* CsRbSbF5 (Amm2), -0.8% biaxial strain in the (100) plane: DSH computed direct gap E$_g$,dir 8.620 eV
* YNiSb (F-43m), -1.2% biaxial strain in the (001) plane: revTPSS computed direct gap E$_g$,dir 1.252 eV
* Cd$_2$Hg$_3$STe$_4$ (R3m): HSE06 computed direct gap E$_g$,dir 0.180 eV
* rubidium beryllium antimonide RbBeSb (P$\bar{6}$m2): LDA computed direct gap E$_g$,dir 0.879 eV
* ordered Mg$_{0.5}$Cd$_{0.5}$O (R3m), +1.2% (0001) biaxial strain: HSE06 computed direct gap E$_g$,dir 2.169 eV
* sodium strontium bismuth fluoride Na$_2$SrBiF (P4/mmm): HSE06 computed direct gap E$_g$,dir 1.045 eV
* calcium lead hafnium oxide CaPbHf$_2$O$_6$ (Imm2): HSE06 computed direct gap E$_g$,dir 4.678 eV
* rhombohedral Al4C3 (R-3m), +2% uniaxial strain along [11-20]: GGA-PBEsol computed direct gap E$_g$,dir 1.900 eV
* Ca2P2O7 (C2/m): GGA-PBEsol computed direct gap E$_g$,dir 5.535 eV
* aluminum gallium telluride AlGaTe$_3$ (P2$_1$/m): HSE06+D3(BJ) computed direct gap E$_g$,dir 1.125 eV
* potassium gallium hydride KGaH$_4$ (F$\bar{4}$3m): HSE06 computed direct gap E$_g$,dir 6.158 eV
* gallium antimonide GaSb, (111) biaxial strain, ε$_∥$ = +2.4%, ε$_⊥$ = 0: HSE06 computed direct gap E$_g$,dir 0.311 eV; vs experiment: unstrained GaSb (zinc blende, F-43m): band gap = 0.81 eV (0 K, low-temperature photoluminescence)